First-principles data

K2Pd2CoS4 in Fmmm, spins alternating (010) planes
functional: DFT-PBEsol
calculated band gap: 0.17 eV

GaAu2Mg in #194
functional: DFT-r2SCAN
density of electronic states g(E) within roughly 0.2 eV on either side of the Fermi level: 0.210 states/eV per atom

Hf4Fe3Ir in P4/mmm
functional: DFT-PBEsol
E_f: -0.47 eV/atom

Al3InP4 in #115
functional: r²SCAN+rVV10
calculated minimum direct band gap: 1.852 eV

Co3Fe5Mn2 in #10
functional: rev-vdW-DF2
remark: doubtful
net spin moment: 0.60 μ_B/atom

TiZrVTe6 in Cm
functional: rVV10
E_f: -0.56 eV/atom

tetragonal WO3 in P4/ncc, +0.75% uniaxial strain along [001]
functional: DFT-PBEsol
median photon energy hν for optical transitions: 4.457 eV
uniaxial stress (tension positive): 1.425 GPa

Sn3S2Te4 in #156
functional: DFT-HSE06
calculated band gap: 0.00 eV

HfKS2 in #166
functional: DFT-r2SCAN
remark: doubtful: two programs disagree under PBEsol
volume: 21.9 Å³/atom

S in P42/mnm, at 4 GPa
functional: r²SCAN+D3(BJ)
remark: doubtful
density of electronic states g(E) within roughly 0.2 eV on either side of the Fermi level: 0.513 states/eV per atom
mean Fermi velocity ⟨vF⟩: 5.823 10⁵ m/s

In2Sc6CN in #123
functional: MS1
volume: 18.5 Å³/atom

Ti2CuAl in Pmmm, at 4 GPa
functional: PET-MAD-S 1.6 (machine-learned potential)
volume: 14.4 Å³/atom

C24H14N2O2S2 in #14
functional: revTPSS
remark: doubtful
mh* (harmonic average over directions): 4.101 m_e

YSn2 in I41/amd
functional: GAM
remark: doubtful: it relaxed to a cell whose proportions differ from the given one's by over 8%
volume: 29.7 Å³/atom

Li2SrSiTe4 in #23
functional: PET-MAD-S 1.6 (machine-learned potential)
E_f: -1.02 eV/atom

BaNa4As2 in #166
functional: HLE16
average electron effective mass: 0.19 m_e

CuGdOSe in #129
functional: WC
net spin moment: 1.75 μ_B/atom

ethenetetracarbonitrile in #221
functional: DFT (LDA)
volume: 6.5 Å³/atom

AgCa2LiCl6 in #146, -1% (0001) biaxial strain
functional: DFT-HSE06
strain perpendicular to the (0001) plane: 0.912 %

Zr2TaPb3O9 in #164, lattice fixed to that of Pb3TaTi2O9
functional: DFT-r2SCAN
density of electronic states g(E) within roughly 0.4 eV on either side of the Fermi level: 0.288 states/eV per atom

Sr2Ti2Sb2OF2 in I4/mmm, +2% biaxial strain in the (001) plane, other dimensions held
functional: optB88-vdW
density of electronic states g(E) within roughly 0.2 eV on either side of the Fermi level: 0.454 states/eV per atom
E_strain: 9.895 meV atom⁻¹
average in-plane stress (tensile positive): 3.733 GPa

Ba2TiSnO6 in Fm-3m, -0.75% biaxial strain in the (001) plane
functional: SevenNet-l3i5 (machine-learned potential)
volume: 13.8 Å³/atom

Ag2Ba in #65
functional: PET-MAD-S 1.6 (machine-learned potential)
bulk elastic modulus: 43 GPa

Ca2Sr2Sb2Te in #139
functional: r²SCAN+rVV10
calculated minimum direct band gap: 0.997 eV

BiKSeTe in #160
functional: RPA@r²SCAN
E_f: -0.78 eV/atom

Ir2RuTiSi5 in #156, lattice fixed to that of TiRuNi2Si5
functional: DFT-r2SCAN
density of electronic states g(E) within roughly 0.2 eV on either side of the Fermi level: 0.455 states/eV per atom

zinc monoxide in #156, +2.4% (0001) biaxial strain
functional: DFT-HSE06
calculated minimum direct band gap: 2.425 eV
median photon energy hν for optical transitions: 9.909 eV
measured: unstrained ZnO (P63mc): band gap = 3.37 eV (powder, 10 K, photoluminescence)

PbPt7 in #225, +2% biaxial (110) strain at constant perpendicular cell length
functional: EAM (force field)
E_strain: 12.16 meV atom⁻¹
average in-plane stress (tensile positive): 5.420 GPa

CrSrO2 in #123, +2% (100) biaxial strain
functional: SCAN
net spin moment: 0.00 μ_B/atom

C5H8Se3 in #15
functional: TASK
calculated minimum direct band gap: 2.391 eV

InSc3N4 in R3m
functional: DFT-r2SCAN
cell length a: 3.482 angstrom
lattice parameter c: 33.88 angstrom
ρ_calc: 4.282 g/cm3
average distance from each atom to its closest neighbor: 2.113 angstrom
shortest N–neighbor distance in the first coordination shell: 2.094 angstrom
d_max from N to its first coordination shell: 2.175 angstrom

NiCuDyGe2 in #119
functional: DFT (LDA)
net spin moment: 0.95 μ_B/atom